Calculated properties

When F1 Nb1 Se2 (Amm2) (pressurized to 4 GPa) is calculated with MACE-MPA-0 (machine-learned potential), the mean atomic volume is 25.3 Å³/atom.
We ran PET-OMat-S+D3(BJ) (machine-learned potential) on LiBi8InTe14 (lithium bismuth indium telluride) (P2/m) and found that its mean atomic volume is 32.2 Å³/atom.
We ran DFT-PBEsol on ordered Mn3Ga0.5Al0.5 (Cmmm) ((001) plane strained biaxially by +1.6%) and found that its mean atomic volume is 12.2 Å³/atom.
As measured, unstrained InP (F-43m) has a volume of 25.27 Å³/atom (diffraction). We ran DFT-PBE on zinc-blende InP (F-43m) (+2.4% biaxial strain in the (110) plane) and found that its mean atomic volume is 27.2 Å³/atom.
When Al1 Ge1 H1 Pb1 (P3m1) is calculated with RPBE, the mean atomic volume is 20.1 Å³/atom.
We ran rigid-ion Morse (force field) on Ba2ZrTiO6 (Fm-3m) (-1% biaxial strain in the (001) plane) and found that its mean atomic volume is 13.6 Å³/atom.
When Al1 La1 O6 Sr1 Ti1 (F-43m) is calculated with DFT (LDA), the mean atomic volume is 11.0 Å³/atom.
We ran EAM (force field) on MoWCo6 (P-6m2) and found that its mean atomic volume is 12.2 Å³/atom.
We ran DFT-PBEsol on NbTi3Si4 (niobium titanium silicide) (Pmmm) and found that its mean atomic volume is 14.5 Å³/atom.
In experiments on Zr (Im-3m), the volume is 23.72 Å³/atom (diffraction). We ran LAK on face-centered cubic zirconium and found that its mean atomic volume is 24.9 Å³/atom.
When Bi1 Sb1 Se2 (P3m1) is calculated with PBE+D3(BJ), the mean atomic volume is 28.1 Å³/atom.
We ran PBE+U on NaMnIrO4 (sodium manganese iridium oxide) (P4_322) and found that its mean atomic volume is 12.4 Å³/atom.